Simulation summary

tetragonal TlInSe2 by DFT-HSE06 -> calculated energy gap 1.10 eV; vs experiment: band gap = 1.18 eV (300 K, optical absorption edge)
LaThPbSb (R3m) by DFT-r2SCAN -> theoretical density 8.40 g/cm^3, formation energy ΔEcp relative to the most competing phases 18 meV/atom, atomisation energy per atom 4.80 eV/atom, Fermi-level density of states 0.18 per eV per atom
W4TcP5 (C2), (31-1) surface by RPBE -> RPBE molecular adsorption energy of N2 -0.65 eV
TlGdO2 (R-3m) by DFT-r2SCAN -> atomic volume 17.4 Å³/atom
CaAu2Si2 (I4/mmm) by DFT-r2SCAN -> magnetic moment per atom 0.00 μB per atom
GaSb grown at 700 °C with anion share 0.42, incorporating 20% GaAs and 10^19.7 zinc atoms per cm³ by HSE (33% exact exchange) with PBEsol spin-orbit shift -> thermal ionisation energy of the acceptor 0.0132 eV
Mg3Zr (I-43m) by DFT-r2SCAN -> theoretical density 3.01 g/cm^3, formation energy ΔEcp relative to the most competing phases 77 meV/atom, atomisation energy per atom 2.64 eV/atom, Fermi-level density of states 0.85 per eV per atom
LaAuPb (F-43m), (100) surface by DFT-r2SCAN -> surface energy γ 0.90 J/m^2